First-principles data

According to PET-OMat-S (machine-learned potential), Cu4ZnCdAl2Te8 [Amm2] has a V/N of 28.4 A^3/atom.

At the r²SCAN level, a chlorine substitutional on oxygen (ClO) (site 1 of 3) in monoclinic HfAsO4F [#12] (substituted fraction x = 1/16) shows a net μ_spin per cell of 1 μB and a maximum site-projected spin moment of 0.283 μB.

According to GAM, monoclinic Cs2ZnSnTeSe3 [#8] has a V/N of 37.9 A^3/atom.

At the r2SCAN+rVV10 level, the (001) surface plane of tetragonal TiNi4P2 [#136] (5.3 Å thick film) shows a surface energy γ of 2.40 J/m2.

At the HISS level, Ni2ZnPb4 [C2/m] shows a theoretical E_gap of 0.00 eV.

According to r²SCAN, the neutral hydrogen interstitial (H_i) in rhombohedral Ga4BAs3Sb2 [#160] (40-atom host supercell) (remark: doubtful) has a net μ_spin per cell of 0.986 μB and a maximum site-projected spin moment of 0.170 μB.

According to HSE, an antimony substitutional on tellurium (SbTe) in tetragonal Hg2SeTe [#122] (substituted fraction x = 1/8) (remark: doubtful: it includes the strain energy of another functional's geometry) has a substitutional energy of 1.35 eV.

According to GGA-PBEsol, the (110) surface plane of tetragonal FeCuO [#129] (8.0 Å thick film) (remark: not the ground state) has a density of states within about 0.2 eV of the Fermi energy of 0.756 states/eV per atom, a spin polarization ratio near the Fermi energy of -56.48 % and a maximum site-projected spin moment of 3.115 μB.

At the r²SCAN level, a neutral In vacancy (9-fold site) in IrIn5 [I4/mcm] (24-atom cell) shows a density of states within about 0.4 eV of the Fermi energy of 0.363 states/eV per atom.

At the LDA level, a neutral missing sulfur atom (VS) (site 1 of 4) in trigonal Cd3Hg3S4Se2 [#156] (36 atoms per supercell, pure elements as reference) (remark: doubtful: it includes the strain energy of another functional's geometry) shows an E_f of 3.40 eV.

According to PBEsol+SOC, the (110) surface plane of cubic SmRh [#221] (4.8 Å thick film) has a magnetic moment of 2.75 μ_B/atom.

According to EAM (force field), the (100) surface plane of monoclinic Ag4Al3 [#12] (11.0 Å thick film) has a surface energy γ of 1.02 J/m2.

According to r²SCAN, a neutral Ca vacancy in Ca2AgIn5 [I4/mmm] (32-atom cell) has a mean outward relaxation of the nearest neighbours around the defect of -0.118 Å and a maximum host-atom displacement of 0.137 Å.

According to HSE, tetragonal Ga2Al3N5 [#139] has a theoretical largest Eg near the Fermi energy of 3.401 eV and a theoretical highest occupied to lowest unoccupied eigenvalue gap of 3.401 eV. In experiments on Ga2Al3N5 (alloy, P63mc), the band gap is 5.0 eV (film, 10 K, band-edge photoluminescence peak).

At the GGA-PBEsol level, the (110) surface plane of cubic Y2RuCo [#225] (9.4 Å thick film) shows a density of states within about 0.2 eV of the Fermi energy of 1.159 states/eV per atom, a spin polarization ratio near the Fermi energy of -37.66 % and a maximum site-projected spin moment of 0.780 μB.

At the HSE level, a slab model of the (110) surface of MgF2 (thickness ~10 Å, Br replacing the outermost F atoms) shows an IP of 5.64 eV.